Ti3Mn8In (Cm, No. 8) was studied in r2SCAN meta-GGA, where its C44 equals 63.5 GPa, its C55 equals 68.5 GPa, its C66 equals 77.8 GPa, its C15 equals -5.2 GPa, its C25 equals 0.9 GPa and its C35 equals 3.7 GPa. Sc6GaTe2 (P-62m, No. 189) was studied in r2SCAN meta-GGA, where its C11 equals 137 GPa, its C12 equals 51.8 GPa, its C13 equals 43.1 GPa, its C33 equals 118 GPa and its C44 equals 54.6 GPa. Within r2SCAN meta-GGA, CaEu(CN2)Br2 (Cm, No. 8) is found to have a C44 of 18.8 GPa, a C55 of 32.4 GPa, a C66 of 14.4 GPa, a C15 of -11.1 GPa, a C25 of -2.8 GPa and a C35 of -0.6 GPa. Within r²SCAN+U, cobalt orthogermanate (R-3m, No. 166) is found to have a C11 of 300 GPa, a C12 of 145 GPa, a C13 of 140 GPa, a C33 of 311 GPa, a C44 of 74.8 GPa and a C14 of 8.9 GPa. Within r2SCAN meta-GGA, Ba5Mg2Zn (Pbam, No. 55) is found to have a C44 of 7.5 GPa, a C55 of 8.7 GPa and a C66 of 5.9 GPa. Within r²SCAN+U, R-phase bismuth ferrite is found to have a C11 of 229 GPa, a C12 of 120 GPa, a C13 of 48.9 GPa, a C33 of 158 GPa, a C44 of 39.2 GPa and a C14 of 24.7 GPa. As measured, it has a C11 of 215 GPa (by acoustic pump-probe spectroscopy, on a single crystal) and a C44 of 40 GPa (by acoustic pump-probe spectroscopy, on a single crystal). Within r2SCAN meta-GGA, Y6IrSe5 (C2/m, No. 12) is found to have a C11 of 118 GPa, a C12 of 34.1 GPa, a C13 of 41.2 GPa, a C22 of 119 GPa, a C23 of 42.2 GPa and a C33 of 108 GPa. defect chalcopyrite zinc indium telluride was studied in r²SCAN+rVV10, where its C11 equals 46.3 GPa, its C12 equals 25.5 GPa, its C13 equals 23.9 GPa, its C33 equals 45.5 GPa, its C44 equals 23.7 GPa and its C66 equals 26.5 GPa. Within r²SCAN+rVV10, Bi2O2(C4O4) (C2/m, No. 12) is found to have a C44 of 14.4 GPa, a C55 of 23.8 GPa, a C66 of 16.6 GPa, a C15 of 5.5 GPa, a C25 of 19.9 GPa and a C35 of 13.6 GPa. Within r2SCAN meta-GGA, Ti4MoN4 (I4/m, No. 87) is found to have a C11 of 544 GPa, a C12 of 170 GPa, a C13 of 120 GPa, a C33 of 561 GPa, a C44 of 151 GPa and a C66 of 183 GPa. Sc6Ge2BiSe3 (C2/m, No. 12) was studied in r2SCAN meta-GGA, where its C11 equals 156 GPa, its C12 equals 35.1 GPa, its C13 equals 35.0 GPa, its C22 equals 138 GPa, its C23 equals 57.6 GPa and its C33 equals 137 GPa. Ta5WMo6 (Immm) was studied in r2SCAN meta-GGA, where its C11 equals 371 GPa, its C12 equals 165 GPa, its C13 equals 219 GPa, its C22 equals 429 GPa, its C23 equals 165 GPa and its C33 equals 371 GPa.